Calculated properties

CoNi2Sn in No. 123; DFT-r2SCAN; atomic volume 12.6 Å^3/atom
FeNi2S4 in No. 12; DFT-HSE06 (remark: doubtful); computed bandgap 0.00 eV
CuMnO2 in No. 2, -2% biaxial strain in the (001) plane; SCAN; largest local spin magnetic moment μ_spin 3.637 Bohr magnetons [measured: unstrained CuMnO2 (triclinic, magnetically ordered, P-1): ordered moment 3.05 μB (powder, for Mn, earlier neutron diffraction)]
MgVCo4Ga2 in No. 123; DFT (LDA); computed bandgap 0.00 eV